First-principles data

When cubic MgCu4Tl [No. 216] is calculated with r²SCAN+SOC, the formation energy from the elements is 0.00 eV atom⁻¹.
We ran DFT (PBEsol) on alpha-TiAu and found that its formation energy from the elements is -0.48 eV atom⁻¹.
When monoclinic VW2CN2 [No. 5] (at 5 GPa) is calculated with DFT (r2SCAN), the electronic DOS in a window of about ±0.2 eV centered on the Fermi energy is 0.340 states/eV per atom.
When monoclinic Al4N3P [No. 8] (under +1.5% shear between [010] and [100]) is calculated with DFT (r2SCAN), the lowest optical-branch frequency at the BZ center (negative for an imaginary mode) is 159.9 cm⁻¹.
When rhombohedral Li5HF4 [No. 166] (biaxial ε_∥ = +1%, (0001) plane) is calculated with hybrid DFT (HSE06), the calculated VBM–CBM gap is 6.48 eV.
We ran MACE-MPA-0 (machine-learned potential) on monoclinic Y3ZnCd2In6 [No. 12] and found that its volume is 24.2 Å³ per atom.
We ran SevenNet-0 (machine-learned potential) on monoclinic LaHS2 [No. 11] and found that its formation energy from the elements is -1.47 eV atom⁻¹.
We ran rVV10 on monoclinic I (iodine) [No. 13] (biaxial ε_∥ = +2%, (001) plane) (remark: without LO-TO splitting) and found that its highest Γ-point phonon frequency is 140 cm⁻¹. As measured, unstrained I (Cmce) has a highest zone-centre phonon of 189.7 cm⁻¹ (Raman spectroscopy).
When LaScNi2Al4 [Amm2] is calculated with MACE-MPA-0 (machine-learned potential), the bulk modulus K is 76 GPa.
When In2NP [P3m1] (-1.5% biaxial strain in the (0001) plane) is calculated with HSEsol, the E_strain is 4.475 meV atom⁻¹ and the direction-averaged in-plane stress σ_ip (positive for tension) is -2.426 GPa.
We ran N12 on SrTeO4 [R-3m] and found that its lowest optical-branch frequency at the BZ center (negative for an imaginary mode) is -60.72 cm⁻¹, its orientationally averaged electronic relative permittivity ε_r,∞ is 6.135 and its zero-frequency electronic refractive index (directional average) is 2.477.
We ran MS2 on LiYAuGa [F-43m] and found that its calculated direct band gap is 1.186 eV.
We ran hybrid DFT (HSE06) on tetragonal CdP2 (cadmium diphosphide) [No. 98] and found that its calculated VBM–CBM gap is 1.36 eV. Experimentally, CdP2 (phase not stated) has a band gap of 1.93 eV (approximate).
We ran HISS on tetragonal BaMgAg [No. 129] and found that its calculated VBM–CBM gap is 0.00 eV.
We ran EAM (force field) on FeCo5 [P-62m] and found that its volume is 11.2 Å³ per atom.
We ran DFT (PBEsol) on Hf2ZrLiN [P4/mmm] and found that its bulk modulus K is 135 GPa.
When rhombohedral AgAl4 [No. 166] (uniaxial strain ε = -1% along [11-20]) is calculated with DFT (r2SCAN), the lowest optical-branch frequency at the BZ center (negative for an imaginary mode) is 73.33 cm⁻¹.
We ran PET-MAD-S 1.6 (machine-learned potential) on fluorite-type PtAl2 [Fm-3m] and found that its volume is 17.2 Å³ per atom. When it is measured, the volume is 17.20 Å³/atom (diffraction).
We ran MACE-MPA-0 (machine-learned potential) on TiTaCd2 [P4/mmm] and found that its volume is 18.7 Å³ per atom.
When MnCuAl [P4/nmm] is calculated with MACE-MPA-0 (machine-learned potential) (remark: without LO-TO splitting), the highest Γ-point phonon frequency is 286 cm⁻¹.
When Ta5Fe [P4/mmm] is calculated with DFT (LDA), the electronic DOS in a window of about ±0.2 eV centered on the Fermi energy is 0.827 states/eV per atom, the spin polarization near E_F is 2.15 % and the largest on-site spin moment is 0.419 Bohr magnetons.
When tetragonal ordered Ga0.8Al0.2P [No. 82] is calculated with mBJ (remark: doubtful), the CBM effective mass is 0.37 m_0.
We ran DFT (r2SCAN) on orthorhombic Ba2Au4ZnGaIn2 [No. 21] (biaxial ε_∥ = -1%, (001) plane) and found that its lattice parameter along the a axis is 6.367 Å, its lattice parameter b is 11.70 Å, its c-axis lattice parameter is 6.608 Å, its crystal density is 9.627 g/cc, its ⟨d_NN⟩ is 2.882 Å and its minimum first-shell coordination distance d_min of Ga is 2.726 Å.
We ran DFT (r2SCAN) on trigonal Ti5TaAl2C4 [No. 164] and found that its electrical resistivity at 300 K is 29.8 μΩ-cm.